First-principles data

Within SOGGA, cubic niobium monoxide (Pm-3m) is found to have a volume of 12.2 Å³/atom. Experiment gives NbO (Pm-3m) a volume of 12.44 Å³/atom (diffraction). Within HSE06, the neutral S vacancy (VS) (site 1 of 2) in a sheet of Mo3S2Se4 (27-atom host supercell) is found to have a computed widest gap near the Fermi level of 1.292 eV and a computed gap between filled and empty levels of 1.292 eV. Pd substituting for Ta in wolframite-type GaTaO4 (P2/c) (1 in 4) was studied in r²SCAN, where its substitution energy equals 10.93 eV. Within r²SCAN, a neutral Sb vacancy (5-fold site) in BaAgCuSb2 (P4/nmm) (30-atom cell, from the pure elements) is found to have a defect formation energy of 2.31 eV. Within PBEsol, Ru at the Rh position (RuRh) (next to 8 Ti) in trigonal Ti3MoRh2 (P-3m1) (1 out of 12) is found to have a substitution energy of 0.25 eV. Within MS1, tetragonal SrMgIrGe2 (I-4m2) is found to have a density of states within about 0.4 eV of the Fermi level of 0.545 states/eV per atom. Within r²SCAN, a slab model of the (0001) surface of Pt2Cu (about 13 Å thick, with nickel in place of the outermost platinum) is found to have a work function of 4.98 eV. Within PBEsol, the (100) surface of Y2CuSe (Cmcm) (7.7 Å film) is found to have a density of states within about 0.2 eV of the Fermi level of 0.970 states/eV per atom. Within HSE06, the (10-10) surface of Ti3Nb3GeSi2 (P-62m) (11.8 Å film) (remark: doubtful: it includes the strain energy of another functional's geometry) is found to have a surface energy of 2.75 J/m2. Within LAK, a neutral Pb-on-S antisite defect (PbS) in rhombohedral Pb2STe (R-3m) (32-atom supercell, elemental reference states) (remark: doubtful: it includes the strain energy of another functional's geometry) is found to have a defect formation energy of 3.77 eV. Within PBEsol, trigonal NbMo3Al2C2 (P3m1) is found to have a density of states within about 0.4 eV of the Fermi level of 0.511 states/eV per atom. Within BEEF-vdW, hexagonal Ti6PtGe2 (P-62m) is found to have a density of states within about 0.4 eV of the Fermi level of 1.040 states/eV per atom. Ni at the Ir position (NiIr) in orthorhombic HfIrAl2 (Cmcm) (1 out of 8) was studied in PBEsol, where its density of states within about 0.4 eV of the Fermi level equals 0.433 states/eV per atom. A neutral Al-on-La antisite defect (AlLa) in orthorhombic LaIrAl (Pnma) (24-atom host supercell) was studied in PBEsol, where its density of states within about 0.4 eV of the Fermi level equals 0.554 states/eV per atom. cubic Ta4GaTe4S4 (F-43m) was studied in MS1, where its volume equals 24.7 Å³/atom. A neutral Y-on-Fe antisite defect (YFe) (site 1 of 2) in orthorhombic YFe6Ga6 (Immm) (26-atom supercell, elemental reference states) was studied in r²SCAN (remark: doubtful), where its defect formation energy equals 2.42 eV.